First-principles data

Q: What does r2SCAN meta-GGA give for N4 Ti3 V1 (Cmmm)?
A: The lattice constant a is 5.934 angstrom, the b lattice parameter is 8.398 angstrom and the cell length c is 2.972 angstrom.

Q: What does MGGAC give for P substituting for Po in Ba2CuPoO6 (Fm-3m) (1 in 4)?
A: The near-Fermi-level density of states (DOS, window half-width ≈ 0.4 eV) is 0.411 states/eV per atom.

Task: estimate the HSE06 hybrid DFT result for Ag1 Pr1 Sb2 (P4/nmm).
Answer: magnetic moment 0.51 μB per atom

Q: What does DFT (PBEsol) give for Al1 O5 Ti2 (Cmcm)?
A: The near-Fermi-level density of states (DOS, window half-width ≈ 0.4 eV) is 0.419 states/eV per atom, the Hill-averaged shear modulus G$_H$ is 80.76 GPa, the isotropic Young's modulus in the Voigt–Reuss–Hill (VRH) scheme is 212.2 GPa, the VRH Poisson's ratio is 0.314, the longitudinal sound velocity v$_l$ (polycrystalline) is 8.705 km s⁻¹ and the transverse sound velocity v$_t$ of the polycrystalline aggregate is 4.535 km s⁻¹.

Q: What does r²SCAN+rVV10 give for Ta-site Ir ($\mathrm{Ir_{Ta}}$) (6-fold site) in epsilon-TaN (P-62m) (sublattice concentration 1/18)?
A: The near-Fermi-level density of states (DOS, window half-width ≈ 0.4 eV) is 0.132 states/eV per atom.

Task: estimate the DFT (PBEsol) result for a neutral Al-site vacancy ($\mathrm{V_{Al}}$) (site 2 of 4) in Al2 Ga1 N2 P1 (P1) (24-atom supercell, elemental reference states).
Answer: energy of formation 3.18 eV

Task: estimate the HSEsol result for Hf3 S5 Se3 Ti1 (Cm).
Answer: calculated minimum direct band gap 1.153 eV and reciprocal of the direction-averaged inverse hole effective mass 0.321 m_0

Q: What does SevenNet-l3i5 (machine-learned potential) give for Co1 Ni4 Si10 (I4/m) (remark: without LO-TO splitting)?
A: The highest optical phonon frequency at Γ is 364 cm^-1.

Task: estimate the r2SCAN meta-GGA result for the (010) face of Al5 Rh6 Ti1 (Cmmm) (12.6 Å thin film).
Answer: nearest-neighbor distance averaged over all atoms 2.542 angstrom, slab thickness d between the centres of the outermost atoms 10.77 angstrom and min. internuclear distance 2.477 angstrom

Q: What does HISS give for the (110) face of Mo2 Ta1 (P4/mmm) (6.7 Å thin film)?
A: The electron work function is 4.81 eV.

Q: What does PET-OMAD-S (machine-learned potential) give for the (11-20) surface of InSbSe2 (R-3m) (10.4 Å film)?
A: The surface energy σ is 0.41 J/m^2.

Task: estimate the HISS result for the (001) face of Ag1 Mg6 Pt5 (P2/m) (13.7 Å thin film).
Answer: near-Fermi-level density of states (DOS, window half-width ≈ 0.2 eV) 0.226 states/eV per atom

Task: estimate the HLE17 result for an isolated sheet of Br2 Cl1 Cr1 (C2/m) (2-layer-thick film).
Answer: electron affinity (EA) 7.08 eV

Task: estimate the DFT (PBEsol) result for the (001) face of In1 N1 Y2 (Cmcm) (4.8 Å thin film).
Answer: surface energy σ 1.08 J/m^2

Task: estimate the r2SCAN meta-GGA result for Li2CuAs (P-3m1).
Answer: near-Fermi-level density of states (DOS, window half-width ≈ 0.4 eV) 0.067 states/eV per atom

Task: estimate the r2SCAN meta-GGA result for Co1 Rh1 Ta4 (P4/mcc).
Answer: near-Fermi-level density of states (DOS, window half-width ≈ 0.4 eV) 0.797 states/eV per atom

Task: estimate the r²SCAN+rVV10 result for Mn substituting for Cr in CrCo2Zn2 (I4/mmm) (1 in 5).
Answer: near-Fermi-level density of states (DOS, window half-width ≈ 0.4 eV) 0.669 states/eV per atom

Q: What does MS0 give for the (110) face of Co1 Ga1 Hf1 Rh1 (F-43m) (8.6 Å thin film)?
A: The magnetic moment is 0.28 μB per atom.

Task: estimate the r2SCAN meta-GGA result for W-site Hf ($\mathrm{Hf_{W}}$) (next to 11 Pd and 1 W) in Pd13 W3 (Amm2) (sublattice concentration 1/6).
Answer: lattice constant a 7.667 angstrom, b lattice parameter 7.922 angstrom, cell length c 7.942 angstrom, average distance from the dopant site to its 12 nearest neighbors 2.792 angstrom and relative change in mean atomic volume 0.988 %

Q: What does DFT (PBEsol) give for Co4 Fe1 Pt5 (Pmmm)?
A: The longitudinal sound velocity v$_l$ (polycrystalline) is 5.022 km s⁻¹, the transverse sound velocity v$_t$ of the polycrystalline aggregate is 2.733 km s⁻¹ and the Debye temperature Θ$_D$ from the average sound velocity is 385.6 K.

Task: estimate the PBEsol+DMFT result for La4 Mn2 Ni1 Pt5 Si8 (Fmm2).
Answer: largest local d moment surviving at long times in the paramagnet 3.000 μ_B and largest instantaneous d-electron local moment 3.288 μ_B

Task: estimate the r2SCAN meta-GGA result for the (010) face of Fe1 Ir4 Rh3 (C2/m) (5.4 Å thin film).
Answer: near-Fermi-level density of states (DOS, window half-width ≈ 0.2 eV) 1.410 states/eV per atom, spin polarisation of the electronic states near the Fermi level -1.92 % and highest spin moment of any atom 3.416 μ_B

Q: What does HSE06 hybrid DFT give for Pb4 S2 Se1 Sn2 Te3 (Cm)?
A: The volume per atom is 30.6 Å^3/atom.

Task: estimate the HSE12s result for the (100) surface of K2CdSnS4 (I-42m) (15.4 Å film).
Answer: calculated minimum direct band gap 3.411 eV

Q: What does rVV10 give for an isolated sheet of 4H-AgI (3-layer-thick film)?
A: The electron band mass is 0.25 m_0.

Task: estimate the HSEsol result for the (110) face of Al1 Ga2 Ir3 (P4/mmm) (8.5 Å thin film) (remark: doubtful).
Answer: near-Fermi-level density of states (DOS, window half-width ≈ 0.2 eV) 0.353 states/eV per atom

Task: estimate the BEEF-vdW result for the (010) face of Ni4 Ru1 (Immm) (7.1 Å thin film).
Answer: electron work function 5.18 eV

Q: What does DFT (PBEsol) give for Au3Ag3Al2 (P-62m)?
A: The near-Fermi-level density of states (DOS, window half-width ≈ 0.4 eV) is 0.215 states/eV per atom.

Task: estimate the r2SCAN meta-GGA result for Ti6RhCu (I4/mmm).
Answer: lattice constant a 4.282 angstrom, cell length c 13.71 angstrom, density 5.996 g/cm3, nearest-neighbor distance averaged over all atoms 2.705 angstrom and min. internuclear distance 2.666 angstrom

Q: What does optPBE-vdW give for P substituting for S (site 3 of 4) in NbS2 (P-6m2) (1 in 24)?
A: The energy of substitution is 1.91 eV.

When ScNbO4 (P2/c) is measured, the band gap is 4.8 eV (monoclinic wolframite-type, powder, UV-vis diffuse reflectance).
Task: estimate the HSE06 hybrid DFT result for monoclinic wolframite ScNbO$_4$.
Answer: calculated energy band gap 5.21 eV

Q: What does WC give for an isolated sheet of Pt2 S1 Te3?
A: The electron affinity (EA) is 4.31 eV.